First-principles data

According to PBEsol, tetragonal ZrOS (P4/nmm) (+2% uniaxial strain along [110]) has a lowest q = 0 optical phonon frequency ν_opt (minus sign if imaginary) of 164.9 1/cm.
At the revPBE level, hexagonal Co3Pd (P-6m2) shows a magnetic moment per atom of 1.35 Bohr magnetons per atom.
At the r2SCAN level, M'-YTaO4 shows a computed Eg (direct) of 4.926 eV. Experimentally, YTaO4 (C2/c) has an optical gap of 5.0 eV (single crystal, absorption edge from Tauc plots of polarized transmittance).
According to PET-OMAD-S+D3(BJ) (machine-learned potential), wurtzite BeO (+1.6% uniaxial strain along [0001]) has a strain energy Es of 2.546 meV atom⁻¹ and a uniaxial stress σ (positive in tension) of 7.444 GPa.
According to PET-OMat-S (machine-learned potential), trigonal InB2N3 (P3m1) has a lowest q = 0 optical phonon frequency ν_opt (minus sign if imaginary) of 65.80 1/cm.
According to SevenNet-0 (machine-learned potential), hexagonal W2AlN3 (P-6m2) has a second-order elastic constant C11 of 445.5 GPa, a second-order elastic constant C12 of 294.7 GPa, a second-order elastic constant C13 of 96.93 GPa, a second-order elastic constant C33 of 712.9 GPa and a second-order elastic constant C44 of -71.03 GPa.
At the LDA level, NbO2 (I41/amd) (-0.5% biaxial strain in the (110) plane) shows an electronic density of states near the Fermi level (within about 0.2 eV) of 0.233 states/eV per atom, a strain energy Es of 0.481 meV atom⁻¹ and an average in-plane normal stress (+ tensile, − compressive) of -1.400 GPa.
At the PBEsol level, C11b MoSi2 shows a B0 of 220 GPa. In experiments on it, the bulk modulus is 210 GPa.
According to GW (G₀W₀@PBE), trigonal BaCd2P2 (P-3m1) (+1% biaxial strain in the (11-20) plane) has a computed Eg (direct) of 1.039 eV. In experiments on unstrained BaCd2P2 (P-3m1), the band gap is 1.51 eV (extrapolated with Varshni's formula, for 0 K, by photoluminescence).
According to PW91, orthorhombic CaPbSn2O6 (Amm2) (at 8 GPa) has a computed Eg (direct) of 2.789 eV.
At the SevenNet-l3i5 (machine-learned potential) level, cubic perovskite RbNiF3 (on the lattice of KNiF3) shows a maximum zone-centre vibrational frequency of the computational cell of 480.4 1/cm.
At the r2SCAN level, a two-dimensional crystal of HfSnS2Se2 (+1.5% uniaxial strain along a shortest lattice vector) shows a strain energy Es of 2.054 meV atom⁻¹ and a 2D uniaxial stress σ (positive in tension) of 1.059 N/m.
According to PBE, MoGeSi (I4mm) (+1.5% uniaxial strain along [110]) has a volume of 14.6 Å³ per atom.
According to optB88-vdW, TiO2 (P6222) (-1% biaxial strain in the (10-10) plane) has a strain energy Es of 1.062 meV atom⁻¹ and an average in-plane normal stress (+ tensile, − compressive) of -0.793 GPa.
According to PBEsol, hexagonal close-packed Zr (at 4 GPa) has a cell parameter a of 3.138 Å, a cell parameter along the c axis of 5.074 Å, a ρ of 7.002 g cm⁻³, a ⟨dNN⟩ of 3.117 Å, a minimum first-shell coordination distance d_min of Zr of 3.117 Å and a longest Zr–neighbour distance in the first coordination sphere of 3.138 Å. Experimentally, Zr (P63/mmc) at ambient pressure has a = 3.231, c = 5.148 Å and a density of 6500 kg/m³ (343 K).
According to PBEsol, K2LaScTe4 (C2/m) has a mean distance between the scandium site and the 6 closest atoms of 2.966 Å.
According to PBEsol, orthorhombic NbW2Mo2Si10 (Fmmm) has an electronic density of states near the Fermi level (within about 0.4 eV) of 0.214 states/eV per atom.
According to PBE, orthorhombic W2Mg3 (Fmmm) has a ρ of 8.221 g cm⁻³, a ⟨dNN⟩ of 2.766 Å, a cell parameter a of 3.462 Å, a cell length b of 4.314 Å, a cell parameter along the c axis of 23.84 Å and a mean distance between the magnesium site and the 14 closest atoms of 3.068 Å.
According to MACE-MPA-0 (machine-learned potential), tetragonal Cu3PTe4 (I-42m) (-2% biaxial strain in the (100) plane) has a strain energy Es of 3.682 meV atom⁻¹ and an average in-plane normal stress (+ tensile, − compressive) of -1.130 GPa.
At the PBEsol level, orthorhombic ZnAl2S2Se2 (Cmm2) (remark: doubtful: it includes the strain energy of another functional's geometry) shows an E_f of -0.89 eV atom⁻¹.
At the r2SCAN level, orthorhombic Sr4ZrTi3O12 (Pmmm) (-0.5% biaxial strain in the (010) plane) shows a longest Zr–neighbour distance in the first coordination sphere of 2.073 Å and a strain along the (010) plane normal of 0.324 %.
At the EAM (force field) level, rhombohedral CoNi3 (R-3m) (+3% biaxial strain in the (0001) plane, other dimensions held) shows a strain energy Es of 20.29 meV atom⁻¹ and an average in-plane normal stress (+ tensile, − compressive) of 9.969 GPa.
According to PET-OMat-S (machine-learned potential), monoclinic RuCo2NiSi8 (Cm) (+2% uniaxial strain along [001]) has a strain energy Es of -6.068 meV atom⁻¹ and a uniaxial stress σ (positive in tension) of -0.976 GPa.
According to PBE, trigonal Hf3Ta2Se8Te2 (P3m1) (at 2 GPa) has an electronic density of states near the Fermi level (within about 0.4 eV) of 0.370 states/eV per atom.
According to RPBE, orthorhombic KAs (P2_12_12_1) (at 3 GPa) has a computed Eg (direct) of 0.976 eV.
According to vdW-DF-cx, tetragonal HfCoNiSi2 (I-4m2) (+2.4% biaxial strain in the (001) plane) has an electronic density of states near the Fermi level (within about 0.2 eV) of 0.823 states/eV per atom.
At the PBE level, B2 RuTa (Pm-3m) (remark: without LO-TO splitting) shows a highest Γ-point phonon frequency of 138 1/cm.
According to LDA, monoclinic MgZnO2 (Cm) (+2% biaxial strain in the (010) plane, other dimensions held) has an average electron effective mass of 0.24 m₀.
According to CHGNet 0.3.0 (machine-learned potential), orthorhombic RuNiGe2 (Pmn2_1) (at 10 GPa) has a volume of 13.6 Å³ per atom.
At the LDA level, cubic TiPtAl2 (Fm-3m) (+1% uniaxial strain along [110]) shows a magnetic moment per atom of 0.48 Bohr magnetons per atom.
According to PBE, tetragonal BaMnAsBi (I4/mmm) has a cell parameter a of 4.443 Å, a cell parameter along the c axis of 23.61 Å, a ρ of 6.785 g cm⁻³ and a ⟨dNN⟩ of 2.967 Å.
According to PBE, a two-dimensional crystal of HfSeTe (remark: doubtful) has a conduction band minimum below the vacuum level of 5.13 eV.